Computed values

- La3AuAl3Si2 in P-62m, (10-10) surface, 12.5 Å film: DFT-PBEsol average DOS within approximately ±0.2 eV of the Fermi level 0.481 states/eV per atom
- TaVRuAl in #216, (110) surface, d_slab = 6.6 Å: PBEsol+DMFT maximum dynamically screened moment of a d shell in the paramagnetic state 2.447 Bohr magnetons, instantaneous d-shell moment (maximum over sites) 2.897 Bohr magnetons
- Rb2TeO2F4 in #12, (110) surface, d_slab = 20.7 Å: vdW-DF3-opt1 valence band maximum below the vacuum level 5.86 eV
- Cs4IrO4 in #12: DFT-r2SCAN maximum atom-resolved spin moment 1.357 Bohr magnetons
- Ta3Nb5P8 in Cm, neutral Nb vacancy (site 2 of 5), 32-atom cell: DFT-r2SCAN average DOS within approximately ±0.4 eV of the Fermi level 0.361 states/eV per atom
- BaAg2VS4 in #23: DFT-HSE06 net magnetization 0.13 μB per atom
- TaPt in #51: PET-OMat-S (machine-learned potential) (remark: without LO-TO splitting) maximum zone-center phonon frequency (no LO-TO splitting) 179 cm^-1
- SrRh6SbAs3 in P-6m2, neutral Rh vacancy (4-fold site), 33-atom cell: DFT-r2SCAN average DOS within approximately ±0.4 eV of the Fermi level 0.485 states/eV per atom
- Zr2Ni4GaSb in P-3m1: PBEsol+DMFT maximum dynamically screened moment of a d shell in the paramagnetic state 0.065 Bohr magnetons, instantaneous d-shell moment (maximum over sites) 1.030 Bohr magnetons
- Ti3Ag4 in #139, Va(Ag)⁰ (next to 8 Ag and 6 Ti), supercell size: 35 atoms: DFT-r2SCAN average nearest-neighbor outward relaxation at the defect site -0.060 Å, maximum host-atom displacement 0.200 Å
- GaF3 in #166: DFT-r2SCAN (remark: doubtful: two programs disagree under PBEsol) bulk modulus B 129 GPa; vs lab value: GaF3 (R-3c): bulk modulus 28 GPa (powder, angle-dispersive X-ray diffraction up to 10 GPa)
- Ba2Ag4InSn3 in C222, Cd substituting for Sn (5-fold site), 1 in 9: DFT (LDA) (remark: doubtful: it includes the strain energy of another functional's geometry) substitutional energy 0.76 eV
- K2Pd3Te4 in Fmmm: optB88-vdW cell volume per atom 30.4 A^3/atom
- Zr4FeCu3 in #123, (110) surface, d_slab = 11.3 Å: DFT-r2SCAN (remark: doubtful) E_vac − EF 3.82 eV
- ZrTiAg, (101)-cut slab, around 10 angstroms thick, outermost silver swapped out for zinc: DFT-PBEsol nearest-neighbor distance averaged over all atoms 2.765 Å, thickness between the outermost atoms 8.312 Å, distance from a substituent to the closest unsubstituted atom of the slab 2.680 Å
- ScPdAuCu in I-4m2: DFT-r2SCAN average DOS within approximately ±0.4 eV of the Fermi level 0.368 states/eV per atom
- InGa3As3Sb in #38, Cu(i)⁰, supercell size: 32 atoms: DFT-HSE06 calculated widest band gap in the vicinity of the Fermi level 0.505 eV, calculated occupied-unoccupied gap 0.000 eV
- Mg14NiSn in Amm2: DFT-r2SCAN a-axis length 9.981 Å, unit-cell parameter b 6.315 Å, cell parameter along the c axis 10.79 Å
- AuZnGe in #216: SevenNet-l3i5 (machine-learned potential) cell volume per atom 19.6 A^3/atom
- Mg3RhPt2 in P-3m1, neutral Pt-on-Mg antisite (next to 7 Pt and 1 Rh), 48-atom cell: DFT-PBEsol average DOS within approximately ±0.4 eV of the Fermi level 0.298 states/eV per atom
- brookite TiO2 in Pbca: DFT-HSE06 calculated lowest direct bandgap 3.795 eV; vs lab value: band gap 3.2 eV (brookite)
- Ti5MoSe8 in #2, closely spaced impurity pair: SevenNet-0 (machine-learned potential) pair interaction energy (negative = attractive) -0.190 eV
- Cs2OsCl5Br in #107: SevenNet-l3i5 (machine-learned potential) VRH shear modulus G 3.59 GPa, modulus of elasticity (Hill average) 9.48 GPa, elastic stiffness coefficient c11 14.85 GPa, elastic stiffness coefficient c12 5.18 GPa, elastic stiffness coefficient c13 6.97 GPa, elastic stiffness coefficient c33 10.80 GPa
- MgLaGa2Al in I-4m2, neutral Al-on-Mg antisite, 25-atom cell: DFT-HSE06 average DOS within approximately ±0.4 eV of the Fermi level 0.373 states/eV per atom
- ordered SnSe1.5Te0.5 in #31, free-standing 2D crystal, 2-layer: rVV10 energy of cleavage 0.45 J/m2
- Rb2NaYCl6 in #225: DFT-PBEsol E_f -2.14 eV per atom
- zinc-blende SiC, Si-site vanadium, 6.25% V doping: DFT-PBEsol (remark: doubtful: the moment doesn't fit the electron count, so bands are partly filled on this k-mesh) total magnetic moment per cell 0.781 Bohr magnetons, maximum atom-resolved spin moment 0.582 Bohr magnetons
- SrScPd2Al in #119, (100) surface, d_slab = 8.5 Å: DFT-HSE06 (remark: doubtful: it includes the strain energy of another functional's geometry) surface formation energy 1.02 J/m2
- IrRhCoAl3 in #99, (110) surface, d_slab = 6.2 Å: DFT-HSE06 (remark: doubtful) net magnetization 0.19 μB per atom
- ordered MgSe0.8Te0.2 in #119, (100) surface, d_slab = 8.6 Å: DFT-HSE06 valence band maximum below the vacuum level 6.08 eV
- Pt3TeS2Se3 in #156, Va(S)⁰ (site 1 of 2), 36-atom supercell, referenced to the pure elements: rVV10 formation energy 1.92 eV
- Hg3S2Se in Cc, (010) surface, 19.0 Å film: rMS-RPBEl (remark: doubtful: it includes the strain energy of another functional's geometry) surface formation energy 0.04 J/m2